GGA-PBE gives GeSi2N4 (space group Pm) (+1.2% biaxial strain in the (100) plane) a hole effective mass m_h* harmonically averaged over directions of 1.155 m0 and an average in-plane normal stress (+ tensile, − compressive) of 4.811 GPa. HSE gives ZrHf2S4Se2 (space group P3m1, No. 156) a calculated minimum direct energy gap of 1.999 eV. GFN1-xTB (tight binding) predicts that Ga4PN3 (space group P-43m) has a frequency of the lowest Γ-point optical mode (negative values denote imaginary frequencies) of 103.9 cm⁻¹. In the lab, unstrained SnO2 (P42/mnm) shows a volume of 11.91 Å³/atom (diffraction). rigid-ion Morse (force field) gives tetragonal rutile SnO2 ((001)-plane biaxial strain: +2%) a volume of 12 Å³ per atom.